Calculated properties

Pb₂HfNbO₆ [I4/mmm]; HSE06 hybrid DFT; calculated Eg 0.00 eV
Pd₄Cu₃Ga [Cmmm], Cmmm site ordering, fraction of unlike pairs = 42%; DFT-LDA (remark: doubtful: it includes the strain energy of another functional's geometry); energy relative to the I4/mmm ordering 6.876 meV per atom
BaMoWO₆ [P312]; MVS; D(E) averaged from about 0.4 eV below to about 0.4 eV above EF 0.291 states/eV per atom; spin polarization near the Fermi level 99.85 %; maximum local spin moment 1.614 Bohr magnetons
Mo₃Co₂Cu₃ [P-62m]; DFT (PBEsol); heat of formation 0.21 eV/atom
Ta₄NbMo₅ [P4/mmm]; HSE06 hybrid DFT (remark: doubtful: it includes the strain energy of another functional's geometry); heat of formation -0.20 eV/atom
TiCoSi [Pnma], 2 GPa; PBEsol+DMFT; largest paramagnetic-state d-shell local moment at long times 0.155 Bohr magnetons; maximum equal-time d-shell moment 1.615 Bohr magnetons; mass enhancement m*/m 1.252
CeZnPO [R-3m], -0.75% biaxial strain in the (10-10) plane; mBEEF; calculated Eg 0.00 eV
Y₂HfTaZn₁₂ [P-6m2]; DFT-LDA (remark: doubtful: it includes the strain energy of another functional's geometry); heat of formation -0.19 eV/atom
ZrCo₂ [Fd-3m]; rev-vdW-DF2; D(E) averaged from about 0.2 eV below to about 0.2 eV above EF 1.226 states/eV per atom
β-O [R-3m]; TPSS; maximum local spin moment 0.801 Bohr magnetons
α-Y₂Si₂O₇, uniaxial [001] strain of -1%; r2SCAN meta-GGA; a-axis length 6.634 Å; b-axis lattice constant 6.645 Å; unit-cell parameter c 11.91 Å; D_calc 4.391 g/cm^3; mean NN distance 1.732 Å; shortest bond length from Y to its first coordination sphere 2.184 Å; vs experiment: Y2Si2O7 (P-1): a = 6.587, b = 6.639, c = 12.032 Å (X-ray powder diffraction, on the paper's own axes); unstrained Y2Si2O7 (α, P-1): density = 4.18 g/cm³ (theoretical (X-ray) density)
KSrHfNbO₆ [F-43m]; SOGGA11; calculated minimum vertical band gap 2.660 eV
Ca2PdAu3In2 [P3m1], +2% biaxial strain in the (0001) plane, other dimensions held; rev-vdW-DF2; D(E) averaged from about 0.2 eV below to about 0.2 eV above EF 0.481 states/eV per atom
SrRu2O6 [P-31m]; SOGGA11; bulk elastic modulus 84 GPa
GdY₃Ga₄O₁₂ [Pm]; HISS; calculated Eg 6.84 eV
PuCu₂Si₂ [I4/mmm]; DFT (PBEsol); atomic volume 15.3 A^3/atom